Calculated properties

Within r2SCAN, trigonal ordered Ta$_{0.75}$Nb$_{0.25}$Co$_2$ (#156) (remark: doubtful: the cell isn't fully relaxed) is found to have an average DOS within approximately ±0.4 eV of the Fermi level of 1.222 states/eV per atom, a spin polarisation in the vicinity of the Fermi level of -15.60 % and a maximum local spin moment of 1.738 Bohr magnetons.
Rb2Zn2OS2 (C2/m) was studied in HISS, where its calculated largest spacing between adjacent energy levels near the Fermi level equals 4.070 eV and its calculated E$_{gap}$ (HOMO-LUMO) equals 4.070 eV.
orthorhombic Ba$_4$BiI$_5$(100) surface (#71) (slab thickness = 7.7 Å) was studied in BEEF-vdW, where its WF equals 3.37 eV.
Within r2SCAN, Ir substituting for Al in Cr2AlC MAX phase (P63/mmc) (1 in 8) is found to have a lattice constant a of 2.825 Å, a lattice constant c of 12.85 Å, an avg. dopant–NN distance (12 neighbors) of 2.763 Å and a volume change per atom of 1.930 %.
rhombohedral Cu$_2$NiAu$_3$Ag$_3$In$_6$ (#146) was studied in BLYP (remark: doubtful), where its average DOS within approximately ±0.4 eV of the Fermi level equals 0.326 states/eV per atom.
Bi$_{Cd}$ (next to 1 S, 1 Se and 2 Te) in orthorhombic Cd$_4$SSe$_2$Te (#28) (substituted fraction x = 1/16) was studied in PBEsol, where its ΔE$_{sub}$ equals 1.81 eV.
Within BEEF-vdW, TiTa4Mo5 (P4/mmm) is found to have an average DOS within approximately ±0.2 eV of the Fermi level of 0.915 states/eV per atom.
Within HSE06, Va$_{Sb}$ (q = 0) in cubic AuInSb (#216) (48-atom supercell) is found to have an average DOS within approximately ±0.4 eV of the Fermi level of 0.419 states/eV per atom.
Va$_{Se}$ (q = 0) (site 3 of 3) in monoclinic ordered PtSe$_{1.5}$Te$_{0.5}$ (#10) (relative to the pure elements, supercell of 24 atoms) was studied in optB88-vdW, where its defect formation energy equals 2.04 eV.
Within r2SCAN, Nb2Rh (I4/mcm) is found to have a ΔE$_f$ of -0.29 eV/atom.
Within PET-OMAD-S (machine-learned potential), Au2ZnGeS4 (Pmn21, orthorhombic) is found to have a ΔE$_f$ of -0.25 eV/atom.
Within r2SCAN, a neutral Ta vacancy in TaRu3B (Pm-3m) (35-atom cell, from the pure elements) is found to have a defect formation energy of 4.57 eV.
trigonal RbLiHgF$_6$(11$\bar{2}$0) surface (#149) (slab thickness = 10.8 Å) was studied in r2SCAN (remark: doubtful: it includes the strain energy of another functional's geometry), where its E$_{surf}$ equals 0.20 J m-2.
triclinic Ag$_4$Zn$_2$Sn$_2$S$_2$Te$_5$I (#1) (near pair) was studied in MS0 (remark: doubtful: it includes the strain energy of another functional's geometry), where its pair association energy (negative favors association) equals -0.336 eV.
Within PBEsol, Mg4La2AuAg (Amm2) is found to have an average DOS within approximately ±0.4 eV of the Fermi level of 0.643 states/eV per atom.
Within PBEsol, monoclinic In$_3$GaN$_2$As$_2$(010) surface (#8) (slab thickness = 5.7 Å) is found to have an E$_{surf}$ of 0.74 J m-2.
cubic RuPdGaAl (#216) was studied in OFR2, where its average DOS within approximately ±0.4 eV of the Fermi level equals 0.362 states/eV per atom.
monoclinic Sr$_2$Ga$_2$Ge(010) surface (#12) (slab thickness = 8.4 Å) was studied in PBEsol, where its E$_{surf}$ equals 0.79 J m-2.
Tl$_{Al}$ in monoclinic Sr$_3$Ga$_2$Al$_2$ (#12) (substituted fraction x = 1/8) was studied in r2SCAN, where its average DOS within approximately ±0.4 eV of the Fermi level equals 0.548 states/eV per atom.
Within HISS, YSi3 (I4/mmm) is found to have an average DOS within approximately ±0.4 eV of the Fermi level of 0.283 states/eV per atom.
Within HSE06, Li3PSO3 (Cm) is found to have an electron effective mass of 0.62 mₑ.
Within HSE06, monoclinic Ge$_2$Mg$_2$SeS$_2$Te (#8) is found to have a volume of 21.9 A^3/atom.
Within MS0, a (100) film of V2Al3 (about 9 Å thick ({310} on the underlying cubic axes), with In for the outermost Al) is found to have a calculated electronic band gap of 0.00 eV.
Within r2SCAN, tetragonal BaVNiP$_2$ (#119) is found to have a ΔE$_f$ of -1.04 eV/atom.
Va$_{Hf}$ (q = 0) (8-fold site) in rhombohedral Hf$_3$Rh$_4$In (#166) (relative to the pure elements, supercell of 32 atoms) was studied in OFR2 (remark: doubtful: it includes the strain energy of another functional's geometry), where its defect formation energy equals 2.96 eV.
In experiments on undoped CuGeO3 (Pmma), the optical gap is 3.5 eV (roughly, at an unstated temperature, from the absorption edge). Mg substituting for Ge in orthorhombic CuGeO3 (Pmma) (1 in 6) was studied in revPBE0 (remark: not the ground state; doubtful), where its calculated largest spacing between adjacent energy levels near the Fermi level equals 1.847 eV.
triclinic Li$_2$TlMnBr$_6$ (#2) was studied in PBEsol (remark: without LO-TO splitting), where its top zone-centre optical mode equals 298 1/cm.
Within PBEsol+SOC, As$_{Se}$ (site 6 of 6) in monoclinic ordered Mg$_{0.375}$Cd$_{0.625}$Se (#6) (substituted fraction x = 1/16) is found to have a net spin magnetic moment per cell of 0.978 Bohr magnetons, a maximum local spin moment of 0.253 Bohr magnetons and a highest atom-resolved orbital moment m$_L$ in absolute value of 0.035 Bohr magnetons.
Within EAM (force field), orthorhombic CoNiCu$_3$ (#44) is found to have a volume of 11.5 A^3/atom.
Within HISS, the (010) surface of KNaTl2O2 (Cm) (3.5 Å film) is found to have an electron affinity χ of 1.26 eV.
In experiments on KZrF5 (P-1), the volume is 13.64 Å³/atom (293 K, diffraction). KZrF5 (Immm) was studied in PBEsol, where its volume equals 20.2 A^3/atom.
monoclinic RuCo$_2$Ni$_3$Al$_6$(100) surface (#10) (slab thickness = 18.1 Å) was studied in BLYP, where its average DOS within approximately ±0.2 eV of the Fermi level equals 0.481 states/eV per atom, its spin polarisation in the vicinity of the Fermi level equals 3.69 % and its maximum local spin moment equals 0.221 Bohr magnetons.